Simulation summary

[r2SCAN+rVV10] TiO2-II (Pbcn, #60): ρ = 4.35 g/cm^3, decomposition energy (negative if stable) = -148 meV/atom, cohesive energy per atom = 6.92 eV atom⁻¹; vs experimental value: density = 4.37 g/cm³ (srilankite); TiO2 (phase not stated): cohesive energy = 6.45 eV per atom (heats of formation)
[r2SCAN+rVV10] K2Ru3Rh3P5 (potassium ruthenium rhodium phosphide) (I-4m2, #119): ρ = 5.92 g/cm^3, decomposition energy (negative if stable) = 32 meV/atom, cohesive energy per atom = 5.14 eV atom⁻¹, D(E_F) = 0.24 per eV per atom
[HSE06 hybrid DFT] Li2HgO2 (lithium mercury oxide) (I4/mmm, #139): calculated band gap = 2.08 eV
[r2SCAN meta-GGA] cherepanovite (RhAs): ρ = 9.46 g/cm^3, decomposition energy (negative if stable) = 23 meV/atom, cohesive energy per atom = 4.68 eV atom⁻¹, D(E_F) = 0.43 per eV per atom; vs experimental value: density = 9.72 g/cm³ (cherepanovite)
[r2SCAN+rVV10] SrLaBiTe (strontium lanthanum bismuth telluride) (P4/mmm, #123): ρ = 6.39 g/cm^3, decomposition energy (negative if stable) = 41 meV/atom, cohesive energy per atom = 4.44 eV atom⁻¹
[our DFT code (PBE)] cation-first InP/GaIn3As4 interface with GaIn3As4 under +0% strain (remark: positive if it keeps its carrier in the second material): valence-band offset ΔE_v = 0.260 eV, ΔE_c = 0.496 eV
[DFT (PBEsol)] Rh5Y2B2Sb (P4/mbm, #127): ρ = 9.55 g/cm^3, D(E_F) = 0.28 per eV per atom
[DFT (PBEsol)] 10-µm-thick 3C-Ga3InN4 drift layer with a doping concentration of 1 × 10¹⁶ cm⁻³: energy relative to the constituent binaries = 49.4 meV/atom
[r2SCAN meta-GGA] intermetallic BaHo3Ir3(001) surface (P4/nmm, #129): E_vac − E_F = 2.25 eV
[r2SCAN+D4] WO2Br2 (Pmc21): formation energy from the elements = -1.55 eV atom⁻¹; vs experimental value: WO2Br2 (phase not stated): formation enthalpy = -710.4 kJ/mol, or -1.473 eV/atom (single crystal)
[VASP (PBEsol)] CuGaSe2 doped to 10^20.7 cm⁻³ with zinc and prepared at a growth temperature of 650 °C, a copper share of 1 and an anion share of 1 (remark: a lower limit): log10 of the solubility limit in cm⁻³ = 21.50
[r2SCAN+rVV10] ThOS (P4/nmm, #129): volume = 17.7 Å3/atom; vs experimental value: volume = 17.62 Å³/atom (100 K, diffraction)
[r2SCAN+rVV10] intermetallic LuRhBi (F-43m, #216): ρ = 11.69 g/cm^3, cohesive energy per atom = 5.12 eV atom⁻¹, D(E_F) = 0.817 per eV per atom
[HSE06 hybrid DFT] HgZnO2 (mercury zinc oxide) (P63/mmc, #194): calculated direct gap E_g^dir = 2.31 eV
[r2SCAN+D4] Hf2N2IBr(001) surface (P21/m, #11): surface energy = 0.09 J/m^2
[r2SCAN meta-GGA] BaNi2Ge2 (barium nickel germanide) (I4/mmm, #139): net spin moment = 0.00 Bohr magnetons per atom
[r2SCAN meta-GGA] SnIBr (Pnma, #62): formation energy from the elements = -0.69 eV atom⁻¹
[PET-MAD (on structures that it relaxed, not DFT)] ThAl2Si2 (thorium aluminum silicide) (P4/mmm, #123), (100) surface plane: dissociative adsorption barrier of gas-phase H2 (MLIP, on MLIP-relaxed structures) = 0.00 eV
[DFT (PBE)] intermetallic YMgPb(110) surface (I4/mmm, #139): surface energy = 0.83 J/m^2
[r2SCAN+rVV10] NbRh (Pmma), (011) surface: surface energy = 2.61 J/m^2
[DFT (PBEsol)] Sb in Ag at 425 °C and −1.5 GPa (remark: positive pressure is hydrostatic tension): E_bind(sol–vac) = 0.231 eV, exchange activation energy = 0.525 eV, attempt frequency = 2.10 THz
[VASP (PBEsol with hybrid band edges)] CuI doped to 10^16 cm⁻³ with sodium and grown at 350 °C with the anion chemical potential a fraction 1 of the way from the anion-poor to the anion-rich limit: log₁₀ of the hole density in cm⁻³ = 19.48, acceptor binding energy = 0.150 eV, log10 of the compensating charge concentration in cm⁻³ = 17.88, μ − μ_sat = -0.158 eV
[RPBE] ZrPtAu (I4mm), (110) surface: E_ad of H using RPBE = -0.19 eV
[r2SCAN meta-GGA] NiPd2As2 (nickel palladium arsenide) (Ibam, #72), NSP calculation: volume = 15.3 Å3/atom
[r2SCAN+U ΔSCF, scaled to measurement] Rb2SiF6 (P-3m1, #164): predicted lowest 4f → 5d excitation energy of Eu²⁺ = 3.84 eV
[r2SCAN meta-GGA] calcite-type AlBO3: volume = 7.9 Å3/atom; vs experimental value: volume = 7.91 Å³/atom (diffraction)
[HSE06 hybrid DFT] TiBiO3Br (C2/m, #12): calculated band gap = 3.42 eV
[r2SCAN meta-GGA] intermetallic Zr2Al5Sn(101) surface (P4/mmm, #123): E_vac − E_F = 4.31 eV
[VASP (HSE06 single points, Freysoldt)] fourfold-coordinated vacancy adjacent to Sc and Y in HfO2 at Δμ(O) = −2 eV: thermal ionization energy of the first trapped electron = 1.78 eV, first-electron relaxation energy = 1.15 eV
[r2SCAN, with faces that PET-OMat relaxed and DFT didn't] LiMgAlF6 (lithium magnesium aluminum fluoride) (P312, #149): formation energy ΔE_f of a 5 nm nanocrystal, based on slabs optimized with a machine-learning force field alone = -3.655 eV atom⁻¹
[HSE06 hybrid DFT] Rb3GaO3 (rubidium gallium oxide) (C2/m, #12): calculated direct gap E_g^dir = 4.09 eV
[r2SCAN meta-GGA] BaPdAs (barium palladium arsenide) (P213, #198), (110) surface plane: E_vac − E_F = 2.10 eV